First-principles data

According to revTPSS, Hf2Rh (I4/mcm) has a theoretical band gap of 0.00 eV. In the lab, Hf2Rh (Ti2Ni type, Fd-3m) shows a band gap of 0 eV (a metal, no gap).

According to PBE, orthorhombic Ni₅Co₃B₄ (#38) (under an applied pressure of 8 GPa) has a volume of 8.5 Å³/atom.

According to revTPSS, monoclinic ordered PtGe₀.₅Si₀.₅ (#11) has a density of states within about 0.2 eV of the Fermi level of 0.261 states/eV per atom.

According to SevenNet-0 (machine-learned potential), tetragonal Zr₂LaNaO₆ (#123) (remark: without LO-TO splitting) has a highest zone-center phonon of 751 cm-1.

According to PET-OMAD-S (machine-learned potential), trigonal ordered InP₀.₂₅Sb₀.₇₅ (#156) ((0001)-plane biaxial strain: -0.8%) has an energy relative to the unstrained cell of 1.189 meV/atom and a mean in-plane stress, positive in tension of -0.743 GPa.

At the SCAN level, Ba2TiSnO6 (P4/mmm) (+1% biaxial strain in the (110) plane) shows a theoretical band gap of 2.77 eV.

At the PET-MAD-S 1.6+D3(BJ) (machine-learned potential) level, wolframite-type ScTaO4 (P2/c) (-3% biaxial strain in the (001) plane) shows a lowest optical phonon at the zone centre (negative if imaginary) of 114.2 cm⁻¹.

At the PBEsol level, orthorhombic ZnTa₃ (#25) shows a theoretical band gap of 0.00 eV.

At the r²SCAN level, orthorhombic FeTl₂O₂ (#72) shows a largest spin moment on one atom of 3.610 μB.

At the PBEsol level, hexagonal pentatitanium trisilicide (#193) shows a volume of 15.0 Å³/atom. As measured, Ti5Si3 (P63/mcm) has a volume of 15.57 Å³/atom (diffraction).

At the r²SCAN+rVV10 level, orthorhombic ordered Ge₀.₂₅Si₀.₇₅C (#25) (under an applied pressure of 2 GPa) shows a longest distance from C to its first shell of neighbours of 1.683 Å and a change in volume of -2.514 %.

At the revPBE level, orthorhombic Li₃SbAs₂Cl₂ (#42) (under an applied pressure of 3 GPa) shows a theoretical band gap of 0.00 eV.

At the LDA+U level, rhombohedral SnHfO₄ (#166) shows a theoretical band gap of 2.35 eV.

According to LDA, orthorhombic ordered Zr₀.₅Ti₀.₅NCl (#25) has a formation energy of -1.95 eV/atom.

At the PET-OMat-S (machine-learned potential) level, orthorhombic Cd₂NiZnF₈ (#71) shows a shear modulus (Hill average) of 26.26 GPa and a Young's modulus (Hill average) of 71.72 GPa.

According to PBE, hexagonal Pt₆GeSi₂ (#189) (-1% [11-20] uniaxial strain) has a density of states within about 0.2 eV of the Fermi level of 0.210 states/eV per atom.

At the LDA level, monoclinic ordered In₀.₅Ga₀.₂₅Al₀.₂₅N (#6) shows a theoretical band gap of 0.80 eV.

At the MACE-MPA-0 (machine-learned potential) level, orthorhombic InSc₂YN₄ (#47) shows a volume of 12.7 Å³/atom.

According to PBE, Bi4Ti3O12 (C2/m) (at 8 GPa) has a hole mass (harmonic mean over directions) of 1.605 m_e.

According to PBEsol, L12 Rh₃Th has a formation energy of -0.68 eV/atom. As measured, it has a formation enthalpy of -241 kJ/mol (high-temperature direct synthesis calorimetry).

At the PBEsol level, rhombohedral ordered LiCd₀.₅Zn₀.₅F₃ (#146) ((11-20)-plane biaxial strain: -0.5%) shows a theoretical smallest direct gap of 3.837 eV.

At the rVV10 level, monoclinic SnVAs₂Cl₂ (#10) (under an applied pressure of 1 GPa) shows a theoretical band gap of 0.00 eV.

According to PET-OMAD-S (machine-learned potential), cubic antimony arsenide (#221) has a volume of 21.9 Å³/atom. In the lab, SbAs (R-3m) shows a volume of 25.35 Å³/atom (diffraction).

According to PBE, rhombohedral SnAl₂PbO₆ (#155) has a volume of 11.0 Å³/atom.

According to PBEsol, a nanosheet of molybdenum diselenide has a mean distance to the nearest neighbour of 2.517 Å, a height between the outermost atoms of 3.331 Å, a lattice constant a of 3.269 Å and a mean distance from the Se site to its 3 nearest neighbours of 2.517 Å.

At the PBE level, PdNi3Ag2Sn2 (Pm) shows a shortest distance from Pd to its first shell of neighbours of 2.725 Å and a longest distance from Pd to its first shell of neighbours of 3.151 Å.

At the PBEsol level, triclinic Re₂O₄Cl₅ (#1) ((001)-plane biaxial strain: +0.75%) shows a largest spin moment on one atom of 0.719 μB.

At the SevenNet-l3i5 (machine-learned potential) level, cubic PbZnEr (#216) ((001)-plane biaxial strain: +3%) (remark: not the ground state) shows a volume of 25.4 Å³/atom.

According to GW (G₀W₀@PBEsol), orthorhombic AlGaScN₃ (#44) has a theoretical smallest direct gap of 3.309 eV.

According to HSE06, rhombohedral Ga₂InScO₆ (#146) has a theoretical band gap of 4.16 eV.

According to LDA, hexagonal bismuth monoiodide (#194) has a volume of 44.1 Å³/atom. In experiments on BiI (C2/m), the volume is 39.31 Å³/atom (diffraction).

According to TPSS, B20 iron monosilicide ((111)-plane biaxial strain: -1%) has an energy relative to the unstrained cell of 3.699 meV/atom and a mean in-plane stress, positive in tension of -5.511 GPa.